Simulation summary

r2SCAN+D4 run on Hg3Ta2Se4 (R-3m) finished: mean atomic volume = 24.2 A^3/atom
r2SCAN+U, averaged at 300 K run on rhombohedral LaFeO3 finished: ⟨m_h*⟩ = 1.09 m₀
Boltzmann equation in PET-MAD, on a structure that the potential relaxed and DFT didn't run on YZnPS (P3m1), temperature: 300 finished: average κ_L at room temperature (MLIP, BTE) = 7.81 W m⁻¹ K⁻¹, highest principal lattice thermal conductivity at room temperature from the Peierls–Boltzmann equation with a machine-learned force field = 8.05 W m⁻¹ K⁻¹, lowest principal lattice thermal conductivity (LTC) at room temperature from a phonon BTE calculation with a machine learning potential (MLP) = 7.31 W m⁻¹ K⁻¹, κ_L,max/κ_L,min at room temperature (MLIP, BTE) = 1.10, average isotopically pure lattice thermal conductivity at room temperature (BTE, machine-learning potential) = 7.91 W m⁻¹ K⁻¹, MLIP-predicted mean relative line width of the phonon modes at room temperature from the Peierls-Boltzmann equation = 1.7 %
anisotropic Eliashberg theory in PBEsol run on InPo (Fm-3m) finished: critical temperature within the anisotropic Migdal–Eliashberg formalism = 1.6 K
hybrid DFT (HSE06) run on GePoO4 (I41/amd) finished: theoretical band-gap energy = 4.40 eV
the Wannier-Mott model (on r2SCAN's masses and permittivity) run on Cu2MgGeSe4 (Pc) finished: exciton Bohr radius (Wannier-Mott model) = 57.1 Å, excitonic binding energy E_B from the Mott–Wannier model = 0.014 eV
DFT (r2SCAN) run on Ni5Be3Si4 (R3m) finished: net magnetic moment μ = 0.00 μB per atom
hybrid DFT (HSE06) run on CaBiS2I (C2/m) finished: theoretical minimum direct energy gap = 2.46 eV
r2SCAN, static, by perturbation theory run on NbWO5(OH) (P1) finished: static powder SHG coefficient = 21.29 pm/V, maximum static nonlinear optical coefficient d over all directions for parallel polarisations = 34.19 pm/V
DFT (r2SCAN) run on BaMg4P (Cmcm) finished: photon-energy span of the hyperbolic band = 0.00 eV, chroma C* = 3, L* colour parameter = 84, a* = 1, yellowness (b*) = 3, smallest eigenvalue of the plasma frequency tensor = 1.71 eV
r2SCAN+rVV10 run on SnWO4 (P2_1/c) finished: mean atomic volume = 15.7 A^3/atom [measured: SnWO4 (Pnna): volume = 13.65 Å³/atom (diffraction)]
DFT (r2SCAN) run on delafossite CuGaO2 (R-3m) finished: theoretical Kane energy at the minimum direct band gap = 0.00 eV
a learned potential, on a structure that the potential relaxed and DFT didn't run on YInSb2O8 (C2/m) finished: MLIP-relaxed volume (no DFT relaxation) = 12.64 A^3/atom, formation energy from a machine-learning potential on its own relaxed structure without DFT relaxation = -2.232 eV per atom, ML-potential decomposition energy (negative if stable, structure relaxed by the potential and not by DFT) = 47 meV per atom
hybrid DFT (HSE06) run on LaCd2SbO6 (R3) finished: mean atomic volume = 14.1 A^3/atom
r2SCAN+rVV10 run on Li2Y2S3 (R-3m) finished: ρ = 3.69 g/cm3, energy above the convex hull of competing phases = 21 meV per atom, cohesive energy per atom = 4.97 eV per atom, density of states at the Fermi level = 0.24 per eV per atom
r2SCAN+rVV10, from the Fermi surface run on LaRuH4 (Ama2) finished: average plasma frequency = 3.32 eV
DFT (r2SCAN) run on LiZnSbO4 (Imma) finished: electron effective mass = 0.33 m₀
DFT-PBEsol run on Li5MgSi2 (P-4m2) finished: mean atomic volume = 15.1 A^3/atom
r2SCAN+U run on Na2LiCrF6 (Fm-3m) finished: maximum local moment m_max = 2.38 Bohr magnetons, spontaneous magnetization = 0.00 T, E(lowest non-FM order) − E(FM) = -1 meV per magnetic atom
DFT (r2SCAN) run on Re3IrSi4 (R3) finished: net magnetic moment μ = 0.00 μB per atom
DFT (r2SCAN) run on wurtzite AlN finished: mean atomic volume = 10.4 A^3/atom [measured: volume = 10.43 Å³/atom (diffraction)]
DFT-PBEsol run on NaCa2Cu3Sb3 (P-6m2) finished: resistivity of a square wire of width 8 nm at room temperature, including spin-orbit coupling = 29.8 μΩ cm
r2SCAN+rVV10 run on MgInCl3 (R-3c) finished: frequency of the lowest-lying optic mode at the zone centre = -13 1/cm, highest zone-centre phonon wavenumber with the longitudinal-optical (LO) correction = 338 1/cm
phonons alone in r2SCAN, at 300 K run on KCu4Se3 (P4/mmm) finished: electron MFP at room temperature from r²SCAN = 4.2 nm
DFT (r2SCAN) run on Hf2In5 (P4/mbm) finished: mean atomic volume = 23.2 A^3/atom
DFT (r2SCAN) run on ZrCo2Ge2 (I4/mmm) finished: mean atomic volume = 14.5 A^3/atom
DFT (r2SCAN) run on Pd2Hg (Cmmm) finished: unscreened plasma frequency ω_p from the r²SCAN functional = 4.94 eV, r2SCAN square-wire resistivity ρ (w = 8 nm, T = 300 K) = 22.7 μΩ cm, Ziman resistivity ρ_e-ph at T = 77 K = 1.30 μΩ cm, temperature coefficient of resistivity (TCR) due to electron-phonon scattering at room temperature, calculated with r2SCAN = 0.347 % per K, Drude relaxation time at room temperature (r2SCAN) = 30.6 fs, resistivity anisotropy ρ_max/ρ_min (r2SCAN) = 1.28
DFT-PBEsol run on CaMg4Pb2Ge (P4/mmm) finished: ρ = 5.07 g/cm3, density of states at the Fermi level = 0.36 per eV per atom
r2SCAN+rVV10 run on NaCuP (P63/mmc) (remark: the magnetic order is undecided) finished: net magnetic moment μ = 0.08 μB per atom
r2SCAN+rVV10 run on InSnPS (P3m1) finished: hole effective mass in the heaviest direction = 1.51 m₀, VB1–VB2 splitting at the VBM = 0.82 eV, closest approach in energy of the next band to the lowest conduction band in the vicinity of the CBM = 1.50 eV, closest approach in energy of the top valence band to the next lower band around the VBM = 0.62 eV, average effective mass of the heavier carrier = 0.37 m₀
hybrid DFT (HSE06) run on LiHgB3O6 (C2/m) finished: optical dielectric constant = 2.32, frequency of the lowest-lying optic mode at the zone centre = 27 1/cm, highest zone-centre phonon wavenumber with the longitudinal-optical (LO) correction = 1561 1/cm
r2SCAN+rVV10 run on Ti2InN MAX phase finished: mean atomic volume = 14.2 A^3/atom